{"compound": "rhombohedral germanium(II) selenide", "method": "PBEsol", "Hill shear modulus [GPa]": 35.78, "Young's modulus (Voigt–Reuss–Hill average) [GPa]": 86.92, "elastic modulus C11 [GPa]": 121.4, "elastic modulus C12 [GPa]": 24.97, "elastic modulus C13 [GPa]": 31.50, "elastic modulus C33 [GPa]": 59.95}
{"compound": "A-type scandium sesquioxide", "system": "+3.6% uniaxial strain along [11-20], other dimensions held", "method": "BLYP", "calculated VBM–CBM gap [eV]": 3.35, "observed": "unstrained Sc2O3 (Ia-3): optical gap 5.65 eV (polycrystal, Tauc analysis of the UV absorption edge)"}
{"compound": "lutetium orthotantalate", "space_group": "P-4m2", "system": "at 1.5 GPa", "method": "PBE0@PBE", "calculated smallest valence-to-conduction band gap at the same k-point [eV]": 5.844}
{"compound": "rock-salt vanadium(III) nitride", "space_group": "Fm-3m", "method": "GFN1-xTB (tight binding)", "volume [Å³/atom]": 8.3, "observed": "volume 8.79 Å³/atom (diffraction)"}
{"compound": "Ca2InTaO6", "space_group": "P4/mmm", "method": "PBE", "min. optical phonon freq. at Γ (imag. as negative) [cm-1]": -165.7}
{"compound": "Ag3Cu3Al2", "space_group": "Pm", "method": "LDA", "heat of formation [eV per atom]": -0.11}
{"compound": "Ga8Te2Se3S3", "space_group": "Cm", "method": "LDA", "calculated VBM–CBM gap [eV]": 0.74}
{"compound": "lanthanum lutetium oxide", "space_group": "P-3m1", "method": "MACE-MPA-0+D3(BJ) (machine-learned potential)", "elastic modulus C11 [GPa]": 181.2, "elastic modulus C12 [GPa]": 147.3, "elastic modulus C13 [GPa]": 98.05, "elastic modulus C33 [GPa]": 151.1, "elastic modulus C44 [GPa]": 75.68}
{"compound": "CsCl-type HfCo", "method": "PW91", "magnetization M [Bohr magnetons per atom]": 0.39}
{"compound": "HfPdSiP", "space_group": "P4/nmm", "method": "PBEsol", "heat of formation [eV per atom]": -0.76}
{"compound": "elemental selenium", "space_group": "P3121", "method": "PBE+D3(BJ)", "calculated VBM–CBM gap [eV]": 0.47, "observed": "band gap 1.79 eV (hexagonal (grey, metallic), 300 K)"}
{"compound": "NiSnSe", "space_group": "P213", "system": "-3% biaxial strain in the (111) plane, other dimensions held", "method": "PET-MAD-S 1.6 (machine-learned potential)", "strain-induced change in total energy [meV per atom]": 26.00, "mean biaxial stress (tension positive) [GPa]": -8.042}
{"compound": "LuNi4P2", "space_group": "P42/mnm", "system": "-0.75% biaxial strain in the (100) plane", "method": "r2SCAN", "volume [Å³/atom]": 12.3}
{"compound": "AuZn3", "space_group": "R-3m", "method": "WC", "calculated VBM–CBM gap [eV]": 0.00, "observed": "AuZn3 (primitive cubic, Pm-3n): band gap 0 eV (a metal, no gap)"}
{"compound": "Ge4SiC3", "space_group": "P3m1", "method": "GFN1-xTB (tight binding)", "calculated VBM–CBM gap [eV]": 0.00}
{"compound": "HfTi2ZrSi4", "space_group": "Pmmm", "method": "optB86b-vdW", "remark": "doubtful: it includes the strain energy of another functional's geometry", "heat of formation [eV per atom]": -0.51}
{"compound": "Ge4SSe3", "space_group": "P-1", "method": "rev-vdW-DF2", "ΔE vs. Pm order [meV per atom]": -0.653}
{"compound": "ditantalum pentoxide", "space_group": "Pmm2", "method": "PBE", "volume [Å³/atom]": 12.5, "observed": "Ta2O5 (Pmmm): volume 12.73 Å³/atom (diffraction)"}
{"compound": "Ta4HfC5", "space_group": "C2/m", "method": "PET-OMAD-S (machine-learned potential)", "min. optical phonon freq. at Γ (imag. as negative) [cm-1]": 92.97}
{"compound": "Sr2ZrTiO6", "space_group": "Pmm2", "method": "rVV10", "calculated smallest valence-to-conduction band gap at the same k-point [eV]": 2.888}
{"compound": "Th2BiPTe2", "space_group": "P-4m2", "method": "SevenNet-0 (machine-learned potential)", "heat of formation [eV per atom]": -1.01}
{"compound": "ZrTaV2Si4", "space_group": "Pmmm", "method": "MACE-MPA-0 (machine-learned potential)", "min. optical phonon freq. at Γ (imag. as negative) [cm-1]": -125.6}
{"compound": "Cd4Te3Se", "space_group": "P-43m", "system": "-3% biaxial strain in the (111) plane", "method": "PET-OMAD-S (machine-learned potential)", "volume [Å³/atom]": 31.6}
{"compound": "Pb2LaNbO6", "space_group": "Pmm2", "method": "LDA", "volume [Å³/atom]": 16.4}